Computed values

We ran rev-vdW-DF2 on monoclinic Ge2BiSb3Te8 (space group No. 6) (+1% isotropic strain within the (001) plane) and found that its volume is 31.9 Å³/atom.
We ran PBEsol on Pt2Ni2GeSi3 (space group Pm) and found that its volume is 13.7 Å³/atom.
We ran rVV10 on monoclinic MgSiTe3 (space group No. 8) (P = 1.5 GPa) and found that its volume is 30.2 Å³/atom.
We ran r²SCAN0 on tetragonal ZnLa4HgSe8 (space group No. 82) (+2% isotropic strain within the (001) plane) and found that its computed band gap is 3.17 eV.
When In2O (space group Pn-3m) is calculated with PBEsol+SOC, the lowest optical phonon at the zone centre (negative if imaginary) is -85.88 cm⁻¹.
When hexagonal NaNbSe2 (space group No. 194) is calculated with GW (G0W0@PBE), the computed band gap is 0.84 eV.
When cubic Ti4CN3 (space group No. 221) (P = 5 GPa) is calculated with GFN1-xTB (tight binding), the lowest optical phonon at the zone centre (negative if imaginary) is 215.3 cm⁻¹.
We ran PBEsol on orthorhombic Cd2ZnS2Se (space group No. 44) (-1.2% uniaxial strain parallel to [010]) and found that its volume is 23.8 Å³/atom.
When rhombohedral ordered Ge1.5Si1.5N4 (space group No. 146) (-0.5% isotropic strain within the (0001) plane) is calculated with PBE (remark: doubtful), the hole mass (harmonic mean over directions) is 1.371 m_e.
When hexagonal ordered MoS1.5Te0.5 (space group No. 187) (+1% isotropic strain within the (0001) plane) is calculated with PBE+D3(BJ), the energy relative to the unstrained cell is 2.503 meV/atom and the mean in-plane stress, positive in tension is 2.345 GPa.
When monoclinic lithium zirconium oxide (space group No. 15) is calculated with PBEsol, the static dielectric constant is 27.6. In the lab, Li2ZrO3 (C2/c) shows a static permittivity of 14.1 (powder, microwave dielectric measurement).
We ran GW (G0W0@PBE) on cubic Cs2TaNbO6 (space group No. 225) and found that its computed smallest direct gap is 2.337 eV.
We ran rev-vdW-DF2 on trigonal ZrMo3N4 (space group No. 164) (P = 12 GPa) and found that its density of states within about 0.2 eV of the Fermi level is 0.373 states/eV per atom.
When tetragonal ZnSnO2 (space group No. 99) is calculated with HSE06@PBE, the computed band gap is 2.23 eV.
When an isolated sheet of Hf2SSe2Te (keeping the Pt2SSe2Te lattice) is calculated with PBE, the computed band gap is 0.00 eV.
When InAl3AsP3 (space group Cm) is calculated with PBEsol, the hole mass (harmonic mean over directions) is 0.296 m_e.
We ran PBEsol on SnSb2Te4 (space group I-4m2) (-2% uniaxial strain along [001]) and found that its computed band gap is 0.00 eV.
We ran PBEsol on cubic NbTiCo4 (space group No. 216) and found that its magnetic moment is 0.07 μB/atom.
When hexagonal magnesium selenide (MgSe) (space group No. 186) ([11-20]–[1-100] shear strain: +3.6%) is calculated with HSE06@PBE, the computed band gap is 3.39 eV. In experiments on unstrained MgSe (zinc blende, F-43m), the band gap is 4.05 eV (300 K).
We ran PBEsol on Cd3HgSTe3 (space group Pm) (+1% biaxial strain in the (100) plane, other dimensions held) and found that its mean distance to the nearest neighbour is 2.680 Å, its shortest distance from S to its first shell of neighbours is 2.533 Å and its longest distance from S to its first shell of neighbours is 2.667 Å.
We ran PBE on tetragonal Fe2Co3Ni3 (space group No. 115) and found that its volume is 11.1 Å³/atom.
We ran PBEsol on In2B2P3Sb (space group Cmm2) and found that its formation energy is 0.15 eV/atom.
When FeCoB2 (space group I-4m2) (+2% uniaxial strain along [100]) is calculated with LDA, the magnetic moment is 0.37 μB/atom.
We ran MACE-MPA-0 (machine-learned potential) on orthorhombic In2Ga2P3Sb (space group No. 38) and found that its bulk modulus is 62 GPa.